Computed values

formula & space group & lab value & method & bulk elastic modulus [GPa] \\
\hline
Rh3Zr2Hf & Immm & - & r2SCAN meta-GGA & 178 \\
Ti2VO4 & C2/c & - & r2SCAN+U & 173 \\
Cu3FeS8 & R-3 & - & r2SCAN+rVV10 & 107 \\
MoW2Ti3B4 & Amm2 & - & r2SCAN meta-GGA & 267 \\
olivine Mn2GeO4 & - & bulk modulus 123 GPa (olivine, powder, 300 K, high-pressure synchrotron x-ray diffraction) & r2SCAN+U & 121 \\
CuSc2Si2 & C2/m & - & r2SCAN meta-GGA & 115 \\
GaNi6Si & P4/mmm & - & r2SCAN meta-GGA & 220 \\
CoScSi & Pnma & - & r2SCAN meta-GGA & 127 \\